DFT results

Formula  Symmetry  System  Functional  Remark  Volume [Å³ per atom]  expt.
Ga2SiO5  Pnma  -2% biaxial strain in the (010) plane  MACE-MPA-0 (machine-learned potential)  -  11.4  -
CuSbPBr  P3m1  -  optB88-vdW  -  23.0  -
HfS2  P42/nmc  -  r2SCAN  -  20.5  -
AlIn2ScO6  Cm  -1% biaxial strain in the (010) plane  LDA  -  11.3  -
ZrAl2ZnN4  Pm  at 9 GPa  PBEsol  -  11.4  -
MoWCr2N4  P3m1  -3.6% biaxial strain in the (0001) plane  PBEsol  doubtful  8.5  -
Sn3SSe5  R3  -0.75% biaxial strain in the (0001) plane  PET-OMAD-S+D3(BJ) (machine-learned potential)  -  23.0  -
α-AgSbS2  C2/c  -1.5% uniaxial strain along [001]  r2SCAN  -  24.1  unstrained AgSbS2 (C2/c): volume 23.17 Å³/atom (diffraction)
MoZrN2  P-6m2  -  PBEsol  -  10.9  -
TaNbN2  P-6m2  -  PET-OMat-S (machine-learned potential)  -  11.0  -
Pt2Si  Fm-3m  -  r2SCAN  -  15.4  Pt2Si (I4/mmm): volume 15.49 Å³/atom (diffraction)
GeSiCSn  Pmm2  -  PBEsol  -  17.9  -
Hf2GeSiO8  Cmm2  -  PBEsol  -  10.5  -
TiGeO4  Cmmm  -  rigid-ion Morse (force field)  -  9.9  -
CdCaAsBr  P-6m2  -  LDA  -  28.5  -
VBiPb2O6  P4/mmm  -  MACE-MPA-0 (machine-learned potential)  not the ground state  14.8  VBiPb2O6 (Pc): volume 16.36 Å³/atom (diffraction)